RPBE gives the (001) surface of NaNi5Ge3 (P4/mmm) a DFT-RPBE adsorption energy E_ads of H of 0.08 eV.
r2SCAN gives Mn₄Fe₆Hg₃ (P4̄m2) a max. atomic moment of 3.76 μ_B, a spontaneous magnetization of 0.00 T, an absolute spin polarisation at the Fermi level of 0.00 % and a ferromagnetic stabilization energy relative to the lowest competing magnetic order of -52 meV per magnetic atom.
r2SCAN0 predicts that Ca₇Mg₁₆PtF₄₈ (Cm) has a calculated bandgap of 5.11 eV.
r2SCAN gives Sc₁₇Co₁₅ (Fm3̄m) a shear modulus of elasticity of 59 GPa and a Young's modulus of 146 GPa.
r2SCAN gives CaNi4B (P6/mmm) a cell volume per atom of 12.2 Å³ per atom. In the lab, it shows a volume of 12.68 Å³/atom (diffraction).
r2SCAN+rVV10 predicts that SnGeO₂F₄ (P1̄) has a cell volume per atom of 11.5 Å³ per atom.
r2SCAN gives the calcium monoselenide (011̄2) surface (R3̄m) an IP of 5.43 eV.
r2SCAN+rVV10 gives the Mg₂MnN₂ (0001) surface (P3̄m1) a γ_surf of 0.75 J m-2.
r2SCAN+rVV10 predicts that NaSr₂Mg₂O₂F₅ (I4/mmm) has an incompressibility of 92 GPa.
r2SCAN predicts that Hf₆Mn₇Cd₈ (P1̄) has an incompressibility of 78 GPa.
PBEsol predicts that RbLi₁₁TaSb₃S₁₆ (P1̄) has an incompressibility of 24 GPa.
r2SCAN predicts that HfBe₄C₃ (R3̄m) has an incompressibility of 217 GPa.
HSE06+D3 predicts that W₃Se₄S₂ (Cmcm) has an enthalpy of formation of -0.73 eV/atom.
r2SCAN predicts that Ni₄FeO₅ (I4/m) has a crystal density of 6.69 g cm⁻³, a formation energy with respect to competing phases of 85 meV per atom and a cohesive energy of 4.92 eV/atom.
r2SCAN+U gives SrSmMnO₄ (I4mm) (remark: 4f moments left out; the magnetic order is undecided) a total magnetic moment per atom of 0.57 Bohr magnetons per atom.
r2SCAN+rVV10 predicts that LaSI (Pmmn) (no spin) has a calculated lowest direct bandgap of 3.17 eV.
r2SCAN+rVV10 predicts that the KBaCa₃Co₈GaGe₇ (001) surface (I4mm) has a γ_surf of 0.24 J m-2.
HSEsol gives Cs₁₂Ag₆Bi₅AuCl₃₆ (C2/m) a cell volume per atom of 30.4 Å³ per atom.
r2SCAN+rVV10 gives V_{Te}⁰ in MgInSbTe (Pca2₁) (Te-rich) an E_form of 3.42 eV.
DD-r2SCANH with spin-orbit coupling predicts that Be₈Sn₅Se₁₀Cl₁₆ (P1̄) has a lowest direct band-to-band transition energy minus band gap in DD-r2SCANH of 0.15 eV.
r2SCAN+rVV10 gives mitrofanovite Pt3Te4 (R-3m) a cell volume per atom of 23.7 Å³ per atom. Measurements on it find a volume of 23.21 Å³/atom (diffraction).
HSE06 predicts that Sr₂LaAlO₅ (Ima2) has a calculated bandgap of 5.51 eV.
r2SCAN gives V_{Ni}⁰ in Co₂NiGa₃ (P3̄m1) a change in total cell magnetization due to one vacancy of -0.56 μ_B.
r2SCAN predicts that ScGa₂O₂ (R3̄m) has a cell volume per atom of 15.1 Å³ per atom.
r2SCAN gives Sc₅In₇Pb₈ (I4/m) a cell volume per atom of 25.3 Å³ per atom.
r2SCAN predicts that the (11-20) surface of Ti3Te2O12 (R-3) has a γ_surf of 0.89 J m-2.
r2SCAN+rVV10 predicts that gamma-InSe (R3m) has an incompressibility of 28 GPa. In experiments on InSe (R3m), the bulk modulus is 24 GPa (γ, single crystal, single-crystal XRD).
r2SCAN gives the Li₁₀BaLa₄Al₄SiO₂₀ (010) surface (Cm) a γ_surf of 1.31 J m-2.
r2SCAN gives the fcc elemental cerium (110) surface a work function Φ of 3.08 eV. When Ce (fcc, Fm-3m) is measured, the work function is 2.9 eV.
HSE06 predicts that Ge₂P₂S₆ (R3̄) has a calculated bandgap of 1.97 eV.
r2SCAN predicts that the Li₂BaSiS₄ (100) surface (I4̄2m) has a γ_surf of 0.50 J m-2.
HSE06+D3 gives Mg₃Sc₂Al₈Te₈S₁₀ (R3̄m) an enthalpy of formation of -1.13 eV/atom.